According to DFT-PBE, a neutral N interstitial in wurtzite AlN [P63mc] (36-atom cell) has a maximum host-atom displacement of 0.756 Å. According to DFT-PBE, Br substituting for Se (site 2 of 2) in HfSSe [R3m] (1 in 8) has a ΔE_sub of -0.1 eV. At the DFT-PBE level, Zn3Cd2S3Se2 [Cm] shows a ΔHf of -0.7 eV atom⁻¹. According to DFT-PBE, the o-HfO2(100) surface [Pca21, #29] (7.8-Å-thick slab) has an ionization energy of 7.2 eV. At the PET-OMAD-S (machine-learned potential) level, a neutral missing W atom (V_W) (site 1 of 3) in HfW5N6 [P-31m, #162] (36-atom supercell, referenced to the pure elements) shows a ΔEf of -0.1 eV. At the PET-OMAD-S (machine-learned potential) level, ordered Sn1.5Ge0.5C [P3m1, #156] shows a ΔHf of 0.7 eV atom⁻¹. According to DFT-PBE, the MgSnAs2(11-20) surface [R3m, #160] (6.5-Å-thick slab) has a specific surface energy of 0.5 J m-2. At the DFT-PBE level, the α′-FeCo(110) surface (4.0-Å-thick slab) shows a work function of 4.7 eV. According to DFT (LDA), theta-Al2O3 has a ΔHf of -3.4 eV atom⁻¹. In experiments on Al2O3 (α, R-3c), the formation enthalpy is -1675.7 kJ/mol. At the DFT-PBE level, HgReO3 [Pm-3m, #221] shows a density of states within about 0.4 eV of the Fermi energy of 0.551 states/eV per atom. At the vdW-DF2 level, Al7P3As4 [C2, #5] shows a calculated maximum gap around the Fermi energy of 1.823 eV and a calculated energy separation between the highest filled and lowest empty states of 1.823 eV. At the HSE06@PBE level, the cubic InP(110) surface [F-43m, #216] (16.9-Å-thick slab) shows an E_vac − E_CBM of 4.1 eV. When it is measured, the electron affinity is 4.38 eV (single crystal, (110) face, photoelectric threshold minus gap). According to DFT (LDA), the ordered Hf0.5Ti0.5GeSi(100) surface [C2, #5] (8.7-Å-thick slab) (remark: doubtful: it includes the strain energy of another functional's geometry) has a specific surface energy of 1.9 J m-2. According to PBE+D3(BJ), a B dopant on a Si site (B_Si) in ordered Ge1.5Si1.5N4 [P-6, #174] (1 in every 6 substituted) (remark: doubtful: the moment doesn't fit the electron count, so bands are partly filled on this k-mesh) has a total magnetization of the cell of 0.852 Bohr magnetons and a largest atomic spin magnetic moment of 0.125 Bohr magnetons. According to TPSS, the ordered In0.6Ga0.2Al0.2As(11-20) surface [R3m, #160] (8.4-Å-thick slab) has an ionization energy of 5.0 eV. According to hybrid DFT (HSE06), the NbAs(100) surface [I41md, #109] (3.4-Å-thick slab) has a calculated band gap Eg of 0.2 eV. Experiment gives bulk NbAs (I41md) a band gap of 0 eV (a metal, no gap).